Calculated properties

Crystal & Space group & Case & Theory & Remark & Calculated E_gap [eV] & experimental value \\
\hline
rock-salt AlN & - & at 5 GPa & r2SCANh & - & 6.4 & AlN (hexagonal, P63mc) at ambient pressure: band gap 6.28 eV (0 K) \\
Ruddlesden-Popper Ba4O10Pb3 & - & - & HSE06 & - & 0.5 & - \\
S4SeZn5 & Cm & - & PBEsol & - & 1.8 & - \\
CuPt8 & I4/mmm & - & r2SCAN+D3(BJ)-ATM+SOC & - & 0.0 & - \\
WC-type NNb & - & -3% uniaxial strain along [11-20] & AM05 & - & 0.0 & unstrained NNb (Fm-3m): band gap 0 eV (a metal, no gap) \\
HfO8TiZr2 & I-42m & +2% biaxial strain in the (001) plane & GW (G0W0@r2SCAN) & - & 5.4 & - \\
ZrO2 & P42/nmc & +2% biaxial strain in the (100) plane, other dimensions held & HSE06 & - & 5.6 & unstrained ZrO2 (tetragonal, P42/nmc): band gap 5.8 eV \\
tetragonal KN3 & I4/mcm & - & MGGAC & - & 5.1 & - \\
Ag5Al & P4/mmm & at 6 GPa & r2SCAN & - & 0.0 & - \\
FeNi7 & Fm-3m & on the lattice of FePd7 & BEEF-vdW & - & 0.0 & - \\
Ga4SSe3 & P6_3mc & - & HSE06+D3(BJ) & - & 1.8 & - \\
Cl2O2W & Cmcm & - & rVV10 & - & 2.2 & Cl2O2W (Cc): band gap 2.8 eV (UV-vis diffuse reflectance) \\
CoIrNi4Cu2 & I4/mmm & - & HISS & doubtful: it relaxed to a cell whose proportions differ from the given one's by over 8% & 0.0 & - \\
TaVMoRu & P4mm & +1.5% biaxial strain in the (100) plane, other dimensions held & HSE06 & - & 0.0 & - \\
I2Sn & P3m1 & +1.12% shear strain between [0001] and [1-100] & DD-RSH-CAM & - & 2.6 & unstrained I2Sn (C2/m): band gap 2.4 eV \\
LiIrNiGa & Imm2 & - & HSE06 & - & 0.0 & - \\
cubic AlPt3 & - & - & PBEsol & - & 0.0 & - \\
Li2Se2SnTe2Zn & C2 & on the lattice of Li2CdSnSe2Te2 & HSE06 & - & 1.6 & - \\
Ge3NbSiTi & C2 & - & SCAN & - & 0.0 & - \\
Au2EuP2Sr & Imm2 & - & HSE06 & - & 0.0 & - \\
Cr2Ti & Fd-3m & -1.5% biaxial strain in the (001) plane & HSEsol & - & 0.0 & - \\
H6LaNaOs & F-43m & - & PBEsol & - & 2.4 & - \\
GaNiP & F-43m & - & BLYP & - & 0.0 & - \\
Ca4Ga5O13Sc & I-4 & - & CAM-B3LYP & - & 7.9 & - \\
GaIO6Pb & P312 & -0.5% biaxial strain in the (0001) plane & LDA & - & 1.8 & - \\
C4Si3Ti & Amm2 & +0.75% uniaxial strain along [010] & r2SCAN & - & 1.8 & - \\
Al2As5In3 & R3m & at 4 GPa & r2SCAN & - & 1.0 & - \\
S2Sc3 & R-3m & +2.4% uniaxial strain along [0001], other dimensions held & HISS & - & 0.0 & - \\
S2Sn & Pna2_1 & - & r2SCAN+D3(BJ) & - & 2.2 & S2Sn (hexagonal, P-3m1): band gap 2.3 eV \\
cubic Al3Zr & - & at 12 GPa & HSE06 & - & 0.0 & Al3Zr (tetragonal, I4/mmm) at ambient pressure: band gap 0 eV (a metal, no gap) \\
GeSi7 & I-42m & +3% biaxial strain in the (001) plane & GFN1-xTB (tight binding) & - & 0.3 & - \\
V3Pd6Zn2Cd & Cmmm & - & HSE06 & - & 0.0 & - \\